First-principles data

With MACE-MPA-0 (machine-learned potential), we obtain for HfTiC$_{2}$ (P$\bar{6}$m2) (remark: doubtful: it relaxed to a cell whose proportions differ from the given one's by over 8%) a cell volume per atom of 11.5 Å^3/atom.
With PET-OMAD-S+D3(BJ) (machine-learned potential), we obtain for SnGeS$_{2}$Se$_{2}$ (Pm) (uniaxial [001] strain of +2.4%, laterally clamped) a frequency of the lowest Γ-point optical mode (negative values denote imaginary frequencies) of 76.71 1/cm.
With PBE, we obtain for LaLuTa$_{2}$O$_{8}$ (P2) a La-site bond length averaged over the 8 nearest neighbours of 2.510 Å.
Calculations on InGa2SbAs2 (P3m1) with PBE yield a G$_{Hill}$ of 28.01 GPa, a Hill Young's modulus E$_{H}$ of 70.76 GPa, an elastic stiffness c11 of 89.42 GPa, an elastic stiffness c12 of 33.93 GPa, an elastic stiffness c13 of 24.58 GPa and an elastic stiffness c33 of 102.6 GPa.
Calculations on CuCoGeO4 (Imma) with r2SCAN yield a total magnetic moment per atom of 0.57 Bohr magnetons per atom.
Calculations on cubic SrMoO$_{3}$ (Pm$\bar{3}$m) with SevenNet-0 (machine-learned potential) yield a speed of sound (longitudinal, polycrystalline) of 5.728 km s⁻¹, an aggregate shear-wave velocity V$_{S}$ of 2.036 km s⁻¹ and an elastic Debye temperature θ$_{D}$ of 288.6 K. As measured, it has a Debye temperature of 510 K (polycrystal, 89% dense, from elastic constants, ultrasonic pulse-echo sound speeds).
With PBEsol, we obtain for MgCrO4 (I41/amd) a formation enthalpy of -2.15 eV per atom. As measured, MgCrO4 (phase not stated) has a formation enthalpy of -318.3 kcal/mol.
With LDA, we obtain for ScGe$_{2}$SbTe$_{5}$ (P3m1) a cell volume per atom of 27.2 Å^3/atom.